## In5NP3As (space group Cm)
PET-OMat-S (machine-learned potential) results
volume: 25 Å³ per atom

## BaFe2S3 (space group Cmcm), [100]–[001] shear strain: +4.5%
GGA-PBEsol results
mean distance to the nearest neighbour: 2.290 Å
shortest distance from Ba to its first shell of neighbours: 3.110 Å
longest distance from Ba to its first shell of neighbours: 3.857 Å

## TiNi2In (space group Fm-3m)
rev-vdW-DF2 results
density of states within about 0.2 eV of the Fermi level: 0.890 states/eV per atom
mean Fermi velocity: 2.846 10⁵ m/s

## VSSe, 2D form, both in-plane lattice constants changed by +0.5%
GGA-PBE results
net magnetic moment: 0.2 μB per atom

## ordered Ta0.5Nb0.5O2 (space group Cmmm), at 3 GPa
GGA-PBE results
density of states within about 0.2 eV of the Fermi level: 0.505 states/eV per atom

## Ni
DFT-LDA results
density of states within about 0.2 eV of the Fermi level: 1.591 states/eV per atom
mean Fermi velocity: 2.985 10⁵ m/s
spin polarisation near the Fermi level: -79.55 %
largest spin moment on one atom: 0.633 μB
expt.: ordered moment 0.62 μB (for Ni, neutron scattering)

## GaAs
B3LYP results
calculated band gap: 1.5 eV
expt.: band gap 1.42 eV (298 K, direct)

## Mg2CdZn3O6 (space group P3m1), -2.4% biaxial strain in the (11-20) plane
GGA-PBEsol results
mean electron effective mass: 0.25 electron masses

## Sr2ZrRuO6 (space group C2/m)
GGA-PBE results
lattice constant a: 9.898 Å
lattice constant b: 5.718 Å
lattice constant c: 5.759 Å
density: 5.792 g/cm³
mean distance to the nearest neighbour: 2.125 Å
β of the conventional cell: 125.4 °

## PbTi2SnO6 (space group P4/mmm)
PBEsol+U results
calculated band gap: 1.5 eV

## VSnS4 (space group Cmmm)
GGA-PBEsol results
formation energy: -0.5 eV per atom

## InSbSTe2, 2D form
LAK results
remark: doubtful
electron affinity: 5.0 eV

## CaMgAsBr (space group Pmm2)
GGA-PBEsol results
remark: doubtful: differences from other cells or methods may come from unequal k-meshes, smearings or other settings
mean electronic relative permittivity: 5.346
long-wavelength refractive index (mean over directions): 2.312

## Ti3CoPd2Ge3 (space group Amm2)
r²SCAN results
remark: doubtful: it includes the strain energy of another functional's geometry
formation energy: -0.6 eV per atom

## gamma-MoC (space group P-6m2), at 6 GPa
PET-OMat-S (machine-learned potential) results
remark: without LO-TO splitting
highest zone-center phonon frequency: 601 cm⁻¹

## InAlO3 (space group R3m), biaxial ε∥ = -1.5%, (10-10) plane
MACE-MPA-0 (machine-learned potential) results
remark: without LO-TO splitting
highest zone-center phonon frequency: 643 cm⁻¹